Calculated properties

According to DFT (PBE), cubic K₂MoCl₆ (potassium hexachloromolybdate(IV)) in Fm3̄m has a V/N of 28.2 A^3/atom. Experimentally, it has a volume of 26.55 Å³/atom (diffraction).
According to r²SCAN+rVV10, trigonal Sb₂O₃ (antimony(III) oxide) in P321 has a V/N of 22.0 A^3/atom. Experiment gives Sb2O3 (Fd-3m) a volume of 17.34 Å³/atom (diffraction).